Within PET-OMat-S (machine-learned potential), tetragonal perovskite PbTiO3 (-1% biaxial strain parallel to (110)) (remark: doubtful: it relaxed to a cell whose proportions differ from the given one's by over 8%) is found to have an average volume per atom of 13.8 A^3/atom. In the lab, unstrained PbTiO3 (P4mm) shows a volume of 12.68 Å³/atom (298 K, diffraction).

Within PBEsol, fcc Ni (under 12 GPa pressure) is found to have an average volume per atom of 9.9 A^3/atom. When Ni (Fm-3m) at ambient pressure is measured, the volume is 10.94 Å³/atom (diffraction).

Within PBEsol, Ag3 In4 [#139] (+0.75% strain applied along the [001] axis) is found to have an average volume per atom of 21.3 A^3/atom.

Within GFN1-xTB (tight binding), SnSi3CGe3 [Cm] is found to have an average volume per atom of 20.1 A^3/atom.

C3 Nb1 Ta1 W1 [#156] was studied in MACE-MPA-0 (machine-learned potential), where its average volume per atom equals 11.0 A^3/atom.

ordered Sn0.125Ge0.125Si0.75 [#6] was studied in LDA, where its average volume per atom equals 21.3 A^3/atom.

Within PET-OMat-S (machine-learned potential), orthorhombic MnP [Pnma] (-1.5% uniaxial strain along [010]) is found to have an average volume per atom of 12.0 A^3/atom. In the lab, unstrained MnP (Pnma) shows a volume of 12.34 Å³/atom (diffraction).

Cl2 Cs1 Tl1 [#164] was studied in PET-MAD-S 1.6 (machine-learned potential), where its average volume per atom equals 37.6 A^3/atom.

C1 Zr1 [#186] (-2% biaxial strain parallel to (0001)) was studied in PBEsol, where its average volume per atom equals 15.8 A^3/atom. Measurements on unstrained C1 Zr1 (Fm-3m) find a volume of 12.98 Å³/atom (298 K, diffraction).

Within PBE, C1 Hg1 Ru3 [#221] is found to have an average volume per atom of 13.8 A^3/atom.

Within PBEsol, Co3 Ge2 Pd2 Si3 [#65] (under 2 GPa pressure) is found to have an average volume per atom of 12.9 A^3/atom.

bromellite (BeO) (-0.8% strain applied along the [0001] axis) was studied in PBEsol, where its average volume per atom equals 6.9 A^3/atom. Experiment gives unstrained BeO (P63mc) a volume of 6.90 Å³/atom (diffraction).

ordered Cd0.5Hg0.5Te [#115] was studied in PW91, where its average volume per atom equals 36.6 A^3/atom.

ordered In0.75Al0.25P [#8] (-2.4% strain applied along the [001] axis) was studied in CHGNet 0.3.0 (machine-learned potential), where its average volume per atom equals 24.4 A^3/atom.

Within PBEsol, Al1 Co1 Cu1 [#74] (under 8 GPa pressure) is found to have an average volume per atom of 11.7 A^3/atom.

Cr1 N6 Nb1 Ti4 [#164] was studied in PET-OMat-S (machine-learned potential), where its average volume per atom equals 9.7 A^3/atom.

GePbCSn [Pmm2] was studied in PBEsol, where its average volume per atom equals 23.1 A^3/atom.

Within PBEsol, Ag1 Bi2 Sb1 Sn2 [#187] is found to have an average volume per atom of 26.4 A^3/atom.

ordered Sn0.8Ge0.2S0.4Se1.6 [#156] was studied in rev-vdW-DF2, where its average volume per atom equals 24.8 A^3/atom.

Within r²SCAN, Ag1 Br6 Cs2 Y1 [#139] is found to have an average volume per atom of 35.7 A^3/atom.

Within AM05, ordered Hf0.25Zr0.75O2 [#115] (+2.4% strain applied along the [110] axis) is found to have an average volume per atom of 11.2 A^3/atom.

Within PBEsol, SrAl2TiO6 [P4/mmm] is found to have an average volume per atom of 9.8 A^3/atom.

Ca1 Cd2 Sb2 [#164] was studied in PET-OMat-S (machine-learned potential), where its average volume per atom equals 29.5 A^3/atom. Experiment gives Ca1 Cd2 Sb2 (P-3m1) a volume of 28.44 Å³/atom (diffraction).

ordered Si0.5Sn0.5 [#119] (under 6 GPa pressure) was studied in r²SCAN, where its average volume per atom equals 20.1 A^3/atom.

Within PBE+D3(BJ), ordered W0.75Mo0.25Se2 [#25] (-3% strain applied along the [010] axis) is found to have an average volume per atom of 19.3 A^3/atom.

Within PBEsol, MgSn2O5 [Cmcm] (+2% uniaxial strain along [010]) is found to have an average volume per atom of 13.2 A^3/atom.

CdHgSe2 [P3m1] (+1% biaxial strain in the (0001) plane) was studied in Stillinger-Weber (force field), where its average volume per atom equals 28.3 A^3/atom.

Within PBE, ordered Sn0.5Si0.5O2 [#4] is found to have an average volume per atom of 16.8 A^3/atom.

Within PBEsol, Mo1 N4 Nb1 Ti2 [#123] is found to have an average volume per atom of 9.8 A^3/atom.

Within SevenNet-l3i5+D3(BJ) (machine-learned potential), Mg2 O3 Zn1 [#164] (-2.4% strain applied along the [0001] axis) is found to have an average volume per atom of 9.4 A^3/atom.

Within PET-MAD-S 1.6 (machine-learned potential), M'-LuTaO4 [P2/c] is found to have an average volume per atom of 11.8 A^3/atom. As measured, it has a volume of 11.92 Å³/atom (diffraction).

Within PET-OMAD-S (machine-learned potential), Ge1 O10 Zr4 [#139] is found to have an average volume per atom of 10.5 A^3/atom.